Calculated properties

Fe4Co3Ni [Cmmm] by PBEsol -> density of states within about 0.2 eV of the Fermi level 0.999 states/eV per atom, spin polarisation near the Fermi level -69.66 %, largest spin moment on one atom 2.813 μB
WMo3Te8 [Imm2], +2.4% uniaxial strain along [010] by PBE -> theoretical smallest direct gap 0.884 eV
MgZnO2 [P3m1], +2% biaxial strain in the (11-20) plane by GLLB-SC -> theoretical band gap 3.8 eV [lab value: Mg0.5Zn0.5O (alloy): band gap 4.5 eV (film, metastable solid solution)]
Ga4PAs2Sb [P3m1] by optB88-vdW -> formation energy -0.3 eV/atom
Ni8Pb2Sb [P4/mmm] by PBE -> volume 14 Å³/atom
PbSi4C5 [I-4] by PBEsol -> hole mass (harmonic mean over directions) 0.485 m_e
SnSi5C6 [P3m1] by HSE06@PBE -> theoretical band gap 1.6 eV
SrPbH4 [P-6m2] by LDA -> formation energy -0.2 eV/atom
SrBeS4 [P2_1/c] by PBE -> hole mass (harmonic mean over directions) 0.859 m_e
MgTi2O4 [Fd-3m] by SCAN -> density of states within about 0.4 eV of the Fermi level 0.581 states/eV per atom
ScCu2 [I4/mmm], at 10 GPa by PBEsol -> density of states within about 0.2 eV of the Fermi level 0.369 states/eV per atom, mean Fermi velocity 5.132 10⁵ m/s, melting point 1382 K [lab value: ScCu2 (I4/mmm) at ambient pressure: melting point 1263 K]
Ta2Nb5C7 [C2/m] by MACE-MPA-0 (machine-learned potential) -> bulk modulus 347 GPa
LiBiO2 [P4mm] by r2SCAN+D4 -> formation energy -1.6 eV/atom
Li2BC2 [I4/mmm] by SevenNet-l3i5 (machine-learned potential) -> lowest optical phonon at the zone centre (negative if imaginary) 178.2 cm⁻¹
WTiCSi [R3m] by r2SCAN+rVV10 (remark: doubtful: it includes the strain energy of another functional's geometry) -> formation energy -0.4 eV/atom
AgBiCl4, free-standing 2D crystal, on the lattice of NaBiCl4 by PBE (remark: doubtful) -> electron effective mass 0.58 m_e
NiCoO2 [R-3m] by PBE (remark: doubtful) -> density of states within about 0.2 eV of the Fermi level 0.364 states/eV per atom
Cs5Sr2As3 [I4/mmm], +0.75% biaxial strain in the (100) plane by PBE -> lattice constant c 26.87 Å, density 4.040 g/cm³, mean distance to the nearest neighbour 3.592 Å, shortest distance from Cs to its first shell of neighbours 3.776 Å, longest distance from Cs to its first shell of neighbours 4.036 Å, strain normal to the (100) plane -0.626 %
IrCo5 [C2/m] by LDA (remark: doubtful: it includes the strain energy of another functional's geometry) -> formation energy 0.1 eV/atom
Mo2As2O [R-3m], +1.5% uniaxial strain along [0001] by PET-MAD-S 1.6 (machine-learned potential) -> volume 20 Å³/atom
ReO3-type scandium fluoride by BLYP (remark: doubtful) -> electron effective mass 1.67 m_e
SnSi9 [I-4] by PET-OMat-S (machine-learned potential) -> bulk modulus 80 GPa
AlBN2 [P-4m2], +2% biaxial strain in the (100) plane by PET-OMAD-S+D3(BJ) (machine-learned potential) -> volume 8 Å³/atom
zeta phase FeZn13, +1.6% biaxial strain in the (001) plane by PBEsol -> lattice constant a 10.74 Å, lattice constant b 7.550 Å, lattice constant c 4.925 Å, density 7.676 g/cm³, mean distance to the nearest neighbour 2.522 Å, shortest distance from Zn to its first shell of neighbours 2.463 Å [lab value: FeZn13 (C2/m): a = 13.424, b = 7.608, c = 5.061 Å (on the paper's own axes); unstrained FeZn13 (monoclinic, C2/m): density 7.18 g/cm³]